Calculated properties

At the r2SCAN level, CoZr3Ni2Si3 (P3m1, #156) (-3% biaxial strain in the (0001) plane) shows a volume of 16 Å³ per atom.
At the MACE-MPA-0 (machine-learned potential) level, CaPdF6 (R-3) shows a volume of 16 Å³ per atom. When it is measured, the volume is 14.18 Å³/atom (diffraction).
According to RPBE, Cu3Al2 (C2/m, #12) (+1.5% biaxial strain in the (001) plane) has a volume of 13 Å³ per atom.
At the optB86b-vdW level, zinc-blende SiGe (+2% uniaxial strain along [111]) shows a volume of 22 Å³ per atom.
At the PBE level, RuNiCoAl2 (I4mm, #107) shows a volume of 13 Å³ per atom.
According to MACE-MPA-0 (machine-learned potential), Si5Ge4Sn (R3m, #160) has a volume of 23 Å³ per atom.
According to PET-OMat-S (machine-learned potential), InB2N2P (Cm, #8) has a volume of 16 Å³ per atom.
According to PET-MAD-S 1.6 (machine-learned potential), Mg2ZnO3 (P-3m1, #164) (-1% biaxial strain in the (11-20) plane) has a volume of 9 Å³ per atom.
At the PET-OMat-S (machine-learned potential) level, TaVS5 (I4mm, #107) (at 0.5 GPa) shows a volume of 32 Å³ per atom.
According to PET-MAD-S 1.6 (machine-learned potential), CSi3 (C2) has a volume of 15 Å³ per atom.
According to GFN1-xTB (tight binding), W4S5Se3 (Pm, #6) (Pm order with 35% unlike pairs) has a volume of 18 Å³ per atom.
According to SevenNet-l3i5 (machine-learned potential), GaBAsSb (P3m1, #156) has a volume of 20 Å³ per atom.
According to PET-OMAD-S (machine-learned potential), AuAgTl6 (R-3m, #166) has a volume of 25 Å³ per atom.
According to LDA, Ge2Si (C2/m, #12) (at 2 GPa) has a volume of 21 Å³ per atom.
At the PET-OMAD-S (machine-learned potential) level, LaNbO4 (I41/a) (+1% biaxial strain in the (001) plane) shows a volume of 14 Å³ per atom. Experimentally, unstrained LaNbO4 (C2/c) has a volume of 13.95 Å³/atom (diffraction).
At the PET-OMat-S (machine-learned potential) level, RuNi2Si6 (P-3m1) (+2.4% biaxial strain in the (0001) plane) shows a volume of 14 Å³ per atom.